First-principles data

rev-vdW-DF2 predicts that TaNbMo2S8 (space group Pm) (-2.4% uniaxial strain along [010]) has a DOS near EF (about ±0.4 eV) of 0.508 states/eV per atom. rVV10 gives Ge2V2Te5 (space group P-3m1) (P-3m1 order with 43% unlike pairs) (remark: doubtful) a DOS near EF (about ±0.4 eV) of 0.659 states/eV per atom and a spin polarization near EF of 86.03 %. DFT-PBEsol gives Ba2YCu3O8 (space group P4/mmm) (at 8 GPa) a DOS near EF (about ±0.4 eV) of 0.470 states/eV per atom. PBE+D3(BJ) gives SbBr4 (space group Cmmm) (remark: doubtful) a DOS near EF (about ±0.4 eV) of 0.240 states/eV per atom. DFT-PBE gives Ti5Ge3 (space group P63/mcm) a DOS near EF (about ±0.4 eV) of 0.722 states/eV per atom. DFT-PBE gives RuCoNi2Si8 (space group P2/m) (+2.4% biaxial strain in the (001) plane) a DOS near EF (about ±0.4 eV) of 0.309 states/eV per atom, a strain energy of 11.71 meV atom⁻¹ and a half-trace of the in-plane stress tensor (compression negative) of 5.632 GPa. r2SCAN+D3(BJ) predicts that In2PI (space group P3m1) (at 3 GPa) has a DOS near EF (about ±0.4 eV) of 0.194 states/eV per atom. GFN1-xTB (tight binding) predicts that NbSi5C3Ge3 (space group P3m1) (+3.6% biaxial strain in the (0001) plane, other dimensions held) has a DOS near EF (about ±0.4 eV) of 0.533 states/eV per atom, a strain energy of 26.15 meV atom⁻¹ and a half-trace of the in-plane stress tensor (compression negative) of 6.457 GPa. DFT-r2SCAN predicts that Ge8Si7C (space group Cm) (-2.4% uniaxial strain along [001]) has a DOS near EF (about ±0.4 eV) of 0.069 states/eV per atom. SCAN gives HfNbV2S8 (space group P2/m) (remark: doubtful: the cells may differ in a second way, such as a distortion that only some of them made, so their differences needn't come from the stated change) a DOS near EF (about ±0.4 eV) of 0.591 states/eV per atom. DFT-PBEsol gives In3Cu5O4 (space group Pm) (at 8 GPa) a DOS near EF (about ±0.4 eV) of 0.216 states/eV per atom. DFT-PBEsol predicts that Ga2NP (space group Cm) (+2% uniaxial strain along [100]) has a DOS near EF (about ±0.4 eV) of 0.026 states/eV per atom, a strain energy of 3.201 meV atom⁻¹ and an applied uniaxial stress (σ > 0 for tension) of 3.417 GPa. DFT-PBE predicts that Ti8Al4CN3 (space group P-3m1) (+1.5% biaxial strain in the (10-10) plane) has a DOS near EF (about ±0.4 eV) of 0.465 states/eV per atom, a strain energy of 6.095 meV atom⁻¹ and a half-trace of the in-plane stress tensor (compression negative) of 4.801 GPa. rev-vdW-DF2 gives TaMo3S8 (space group Imm2) (+4.5% biaxial strain in the (010) plane) a DOS near EF (about ±0.4 eV) of 0.277 states/eV per atom, a strain energy of 54.42 meV atom⁻¹ and a half-trace of the in-plane stress tensor (compression negative) of 10.18 GPa. DFT-PBEsol gives Ge (space group I4/mmm) (started as Immm) a DOS near EF (about ±0.4 eV) of 0.454 states/eV per atom and an E − E(diamond structure) of 255.4 meV atom⁻¹. DFT-PBE predicts that La4FeCuO8 (space group Cmmm) has a DOS near EF (about ±0.4 eV) of 0.062 states/eV per atom, a spin polarization near EF of 58.15 % and a largest on-site spin moment of 2.843 Bohr magnetons. DFT-PBE gives MoCoAl10 (space group R-3) a DOS near EF (about ±0.4 eV) of 0.468 states/eV per atom. DFT (LDA) gives AlB5Sb6 (space group P-6m2) (remark: doubtful) a DOS near EF (about ±0.4 eV) of 0.309 states/eV per atom. DFT-PBE gives TiRuO4 (space group P21/c) (+1% biaxial strain in the (010) plane) a DOS near EF (about ±0.4 eV) of 0.654 states/eV per atom, a spin polarization near EF of -18.14 %, a largest on-site spin moment of 0.335 Bohr magnetons, a strain energy of 2.357 meV atom⁻¹ and a half-trace of the in-plane stress tensor (compression negative) of 3.795 GPa. rev-vdW-DF2 predicts that Pt2AgCuAl12 (space group P3m1) (at 20 GPa) has a DOS near EF (about ±0.4 eV) of 0.315 states/eV per atom. DFT-r2SCAN predicts that NbW2MoS8 (space group P-6m2) (remark: doubtful) has a DOS near EF (about ±0.4 eV) of 0.181 states/eV per atom. optB88-vdW gives Sr3Fe2O5Br2 (space group I4/mmm) (+1% biaxial strain in the (001) plane) (remark: not the ground state) a DOS near EF (about ±0.4 eV) of 0.337 states/eV per atom, a spin polarization near EF of -24.21 % and a largest on-site spin moment of 3.324 Bohr magnetons. In experiments on unstrained Sr3Fe2O5Br2 (I4/mmm), the ordered moment is 4.08 μB (for Fe, 4 K, neutron powder diffraction). rSCAN gives LaAl6 (space group P4/nbm) a DOS near EF (about ±0.4 eV) of 0.269 states/eV per atom. DFT-r2SCAN gives Ti2CN (space group Cmmm) a DOS near EF (about ±0.4 eV) of 0.294 states/eV per atom. DFT-PBEsol predicts that Ag9InSn2 (space group P-6m2) (+1.2% biaxial strain in the (11-20) plane) has a DOS near EF (about ±0.4 eV) of 0.313 states/eV per atom. DFT-PBE gives TiNbN2 (space group C2/m) (-2% biaxial strain in the (001) plane) a DOS near EF (about ±0.4 eV) of 0.419 states/eV per atom. DFT-r2SCAN predicts that Ca2Ni6P5 (space group I4/mmm) (-1.5% uniaxial strain along [001]) has a DOS near EF (about ±0.4 eV) of 0.513 states/eV per atom. PBE+D3 predicts that Sn4SSe5Te2 (space group P3m1) (+3% biaxial strain in the (0001) plane) has a DOS near EF (about ±0.4 eV) of 0.329 states/eV per atom and a half-trace of the in-plane stress tensor (compression negative) of 1.677 GPa. DFT-PBE predicts that PtNi3Si4 (space group Pm) has a DOS near EF (about ±0.4 eV) of 0.274 states/eV per atom. DFT (LDA) gives Ba2LaCu3O7 (space group Pmmm) (remark: doubtful) a DOS near EF (about ±0.4 eV) of 0.352 states/eV per atom. PBE+U gives ordered Zr0.5Ti0.5O (space group P-6) a DOS near EF (about ±0.4 eV) of 0.146 states/eV per atom. r2SCAN+D3(BJ) gives Nb4VSe8 (space group P63/mmc) (at 4 GPa) a DOS near EF (about ±0.4 eV) of 0.334 states/eV per atom, a spin polarization near EF of 15.55 % and a largest on-site spin moment of 1.792 Bohr magnetons.